Calculations on Ga2 O4 Sr1 (Ama2) with r²SCAN yield a cell volume per atom of 14.7 Å3/atom. Measurements on Ga2 O4 Sr1 (P21/c) find a volume of 14.42 Å³/atom (diffraction).
With r²SCAN, we obtain for Hf2SnP (P63/mmc) an abs. cross section per particle volume (small sphere in water, 400–700 nm) of 14 μm²/μm³ and an abs. cross section per particle volume (small sphere in water, 700–1350 nm) of 5.9 μm²/μm³.
With r²SCAN+rVV10 shifted to the HSE06 gap, we obtain for Eu2 Ge1 Se4 (P2_1/m) a calculated onset energy in excess of the band gap Eg of 0.12 eV, a direct absorption onset at α = 10 μm⁻¹ of 1.74 eV, an α_direct at λ = 589 nm of 28 per μm and a photovoltaic efficiency limit of a 0.5 μm film from direct optical transitions of 27.5 %.
Calculations on Al3 F1 O6 Sr2 (P-1) with r²SCAN yield an average Bader volume of Sr of 17.0 Å³, an average Bader volume of Al of 3.5 Å³, an average Bader volume of O of 17.6 Å³ and an average Bader volume of F of 14.7 Å³.
Calculations on ScAmO3 (Pnma) with r²SCAN shifted to the HSE06 gap yield a long-wavelength index of refraction of 2.15, a high-frequency dielectric constant ε∞ of 4.60, a n(589 nm) of 2.24, a static electronic birefringence of 0.073, a 589 nm birefringence of 0.115 and a νd of 11.
With r²SCAN, we obtain for Ba5Au2Ga (I4/mcm) a cell volume per atom of 38.8 Å3/atom.
With r²SCAN+rVV10, we obtain for Br6 Ge1 Na2 Sn1 (R3) a cell volume per atom of 32.0 Å3/atom.
With r²SCAN shifted to the HSE06 gap + spin-orbit coupling, we obtain for Bi1 O6 Ra2 Ta1 (C2/m) a direct absorption onset at α = 1 μm⁻¹ of 3.08 eV, a calculated onset energy in excess of the band gap Eg of 0.01 eV, a direct absorption onset at α = 10 μm⁻¹ of 3.68 eV, an α_direct at λ = 589 nm of 0.00 per μm and a photovoltaic efficiency limit of a 0.5 μm film from direct optical transitions of 3.6 %.
With r²SCAN+rVV10, we obtain for C14H6CaCuN2O8 (P2_1/c) a modulus of rigidity (G) of 10.4 GPa, a tensile modulus of 27.6 GPa, a Poisson's ratio (μ) of 0.33, a volumetric mass density of 2.15 g/cc, an inverse volume compressibility of 23.5 GPa and a Ranganathan–Ostoja-Starzewski anisotropy index of 6.7.
Calculations on Mg5 P1 Pd6 (Cmmm) with r²SCAN yield a bulk elastic modulus of 109 GPa.
With r²SCAN, we obtain for La3 Mo1 N5 (I4/mcm) a N 2p PDOS per atom integrated over occupied states of 3.9 and a N 2p-band center vs. VBM (occupied states) of -2.70 eV.
With r²SCAN, we obtain for Ag12 Al1 Ga6 (R-3) a heat of formation of 0.03 eV atom⁻¹.
With r²SCAN+U shifted to the HSE06 gap, we obtain for Ba8 O22 V7 (C2/m) a calculated onset energy in excess of the band gap Eg of 0.50 eV, a direct absorption onset at α = 10 μm⁻¹ of 2.18 eV, an α_direct at λ = 589 nm of 0.00 per μm and a photovoltaic efficiency limit of a 0.5 μm film from direct optical transitions of 13.8 %.
Calculations on Ga4 La2 Pt1 Zn3 (P-4m2) with r²SCAN yield an electronic density of states N(EF) with SO coupling of 0.38 per eV per atom.
Calculations on Cu1 S8 Ti4 (R-3m) with r²SCAN yield a ⟨ε2^inter⟩ (800–2500 nm) of 8.2.
Calculations on Rh2 V1 (Pnma) with r²SCAN yield a principal EFG component Vzz at the V site of 2.68 ×10²¹ V/m², an EFG asymmetry parameter η at the V site of 0.09, a magnitude of CQ(V) of 3.36 MHz and a maximum vanadium nuclear quadrupole resonance (NQR) frequency of 0.720 MHz.
Calculations on MgPd2Zn2 (P4/mbm) with r²SCAN yield an abs. cross section per particle volume (small sphere in water, 400–700 nm) of 22 μm²/μm³ and an abs. cross section per particle volume (small sphere in water, 700–1350 nm) of 6.9 μm²/μm³.
Calculations on Cs2 I6 Pa1 (Fm-3m) with r²SCAN+rVV10 yield a mean atoms-in-molecules (AIM) charge on Cs of 0.85 e, a mean atoms-in-molecules (AIM) charge on Pa of 2.09 e and a mean atoms-in-molecules (AIM) charge on I of -0.63 e.
With HSE06, we obtain for Br6 Ce1 Mg1 Tl1 (P-31c) a calculated minimum direct energy gap of 4.52 eV.
Calculations on Ge2 Ir1 Zn1 (Cmcm) with r²SCAN yield an intraband plasma frequency of 4.34 eV, a root-mean-square Fermi velocity of 6.07 ×10⁵ m/s, a λ × ρ0 of 16.8 ×10⁻¹⁶ Ω m², a ħω_p,min of 3.33 eV, an ωp,max of 4.89 eV and a product of resistivity and electron mean free path along the most favourable axis of 13.7 ×10⁻¹⁶ Ω m².
Calculations on BaSrGaGeN (P21/m) with r²SCAN+rVV10 yield a magnitude of CQ(Sr) of 37.5 MHz, a maximum strontium nuclear quadrupole resonance (NQR) frequency of 6.13 MHz, a principal EFG component Vzz at the Ga site of 16.0 ×10²¹ V/m², an EFG asymmetry parameter η at the Ga site of 0.53, a magnitude of CQ(Ga) of 66.3 MHz and a maximum gallium nuclear quadrupole resonance (NQR) frequency of 34.7 MHz.
With r²SCAN, we obtain for Ba1 Be2 Cu1 F8 (C2/m) an electron band mass of 38.00 m0.
Calculations on Ba1 Ca4 Zn2 (Cmmm) with r²SCAN yield a Ba 5d PDOS at EF (states/eV/Ba atom) of 1.57, a Ca 3d PDOS at EF (states/eV/Ca atom) of 0.67 and a Zn 3d PDOS at EF (states/eV/Zn atom) of 0.004.
Calculations on Lu1 Ni1 Rb1 S3 (P2_1/m) with r²SCAN+rVV10 yield a maximum sphere-projected spin moment of 1.04 μB.